{"formula": "VO2 (vanadium oxide)", "sg": "I-4", "experimental value": "VO2 (P21/c): volume = 9.79 Å³/atom (diffraction)", "xc": "r2SCAN+U", "average volume per atom [Å3/atom]": 22.8}
{"formula": "VMgSiO4", "sg": "Imma", "xc": "HSE06", "average volume per atom [Å3/atom]": 9.7}